Simulation summary

tetragonal SeSi$_2$TeZr$_2$ (space group P4mm) | MS2 (remark: doubtful: it includes the strain energy of another functional's geometry) | formation enthalpy: -0.9 eV per atom
monoclinic Bi$_2$Sb$_2$Se$_3$Te$_3$ (space group P2/m) | SG4 (remark: doubtful: it includes the strain energy of another functional's geometry) | formation enthalpy: -0.2 eV per atom
trigonal As$_3$B$_2$Ga$_4$Sb$_3$ (space group P3m1) | HSE06 (remark: doubtful: it includes the strain energy of another functional's geometry) | formation enthalpy: 0.1 eV per atom
AgCuAl2Te4 (space group I-42m) | N12 (remark: doubtful: it includes the strain energy of another functional's geometry) | formation enthalpy: -0.2 eV per atom
Cs2CdGeS2O2 (space group C2) | HSE06 | formation enthalpy: -1.2 eV per atom
TeO2 (space group Fdd2) | MACE-MPA-0 (machine-learned potential) (remark: doubtful: it relaxed to a cell whose proportions differ from the given one's by over 8%) | formation enthalpy: -1.2 eV per atom; vs measured: TeO2 (P41212): formation enthalpy -322.7 kJ/mol
tetragonal yttrium dicarbide (space group I4/mmm) | LDA (remark: doubtful: it includes the strain energy of another functional's geometry) | formation enthalpy: -0.2 eV per atom; vs measured: formation enthalpy -98.01 kJ/mol (High-temperature mass spectrometry of De Maria et al.)
rhombohedral Li$_2$Na$_2$P$_2$Sr (space group R-3m) | SCAN+rVV10 (remark: doubtful: it includes the strain energy of another functional's geometry) | formation enthalpy: -0.8 eV per atom
Ga6NSb2PAs2 (space group Pm) | PET-OMAD-S (machine-learned potential) | formation enthalpy: -0.1 eV per atom
monoclinic O$_8$Ti$_3$W (space group P2) | r2SCAN | formation enthalpy: -3.0 eV per atom
HfTi2VSe8 (space group P2/m) | rVV10 | formation enthalpy: -1.0 eV per atom
orthorhombic Ba$_3$O$_8$Sr (space group Fmmm) | LDA (remark: doubtful: it includes the strain energy of another functional's geometry) | formation enthalpy: -2.3 eV per atom
rhombohedral AlIr$_3$Y$_2$ (space group R-3m) | revTPSS (remark: doubtful: it includes the strain energy of another functional's geometry) | formation enthalpy: -0.9 eV per atom
monoclinic Au$_2$F$_8$Sb (space group C2/m) | SCAN+rVV10 (remark: doubtful: it includes the strain energy of another functional's geometry) | formation enthalpy: -1.7 eV per atom
monoclinic In$_2$Te$_3$Zr (space group C2/m) | PBEsol | formation enthalpy: -0.5 eV per atom
Sn2S3Te (space group C2/m) | r²SCAN+D3(BJ) | formation enthalpy: -0.5 eV per atom
rhombohedral K$_3$P$_2$RbZn (space group R3m) | PET-MAD-S 1.6 (machine-learned potential) | formation enthalpy: -0.5 eV per atom
tetragonal H$_2$Hf$_2$Pd (space group I4/mmm) | rev-vdW-DF2 (remark: doubtful: it includes the strain energy of another functional's geometry) | formation enthalpy: -0.6 eV per atom
tetragonal In$_8$Pd$_3$PtZr$_4$ (space group I4/mmm) | r2SCAN | formation enthalpy: -0.5 eV per atom
hexagonal AsHfPZr (space group P-6m2) | MS1 (remark: doubtful: it includes the strain energy of another functional's geometry) | formation enthalpy: -1.3 eV per atom
monoclinic Bi$_3$PSn$_2$Zn$_2$ (space group C2) | vdW-DF3-opt1 (remark: doubtful: it includes the strain energy of another functional's geometry) | formation enthalpy: 0.1 eV per atom
orthorhombic MnRu$_5$ (space group Amm2) | LDA (remark: doubtful: it includes the strain energy of another functional's geometry) | formation enthalpy: 0.0 eV per atom
orthorhombic As$_7$SbSc$_6$Y$_2$ (space group Imm2) | TM (remark: doubtful: it includes the strain energy of another functional's geometry) | formation enthalpy: -1.4 eV per atom
Mg3Sc3CuGe2 (space group P-62m) | PBEsol | formation enthalpy: -0.5 eV per atom